DFT results

compound, space group, system, theory, remark, result, observed
orthorhombic InGa3AlP5, "Imm2, no. 44", "P-site As (site 3 of 5), 20% As doping", DFT (LDA), -, calculated max. energy gap near E_F 0.890 eV; calculated HOMO-LUMO gap 0.890 eV, -
orthorhombic tantalum dioxyfluoride, "Ima2, no. 46", "Ta-site Mo, 1 in every 8 substituted", DFT-r2SCAN, -, calculated max. energy gap near E_F 1.859 eV; calculated HOMO-LUMO gap 0.342 eV, "undoped TaO2F (Pm-3m): optical gap 4.1 eV (powder, diffuse reflectance)"
Sr2SnO4, P42/ncm, "Re substituting for Sn, 1 in 4", HSEsol, doubtful, calculated max. energy gap near E_F 2.290 eV, "undoped Sr2SnO4 (Cmce): optical gap 4.6 eV (roughly, at an unstated temperature, by optical absorption)"
cubic strontium metasilicate, "Pm-3m, no. 221", "O-site Se, 1 in every 24 substituted", N12-SX, -, calculated max. energy gap near E_F 4.009 eV; calculated HOMO-LUMO gap 4.009 eV, -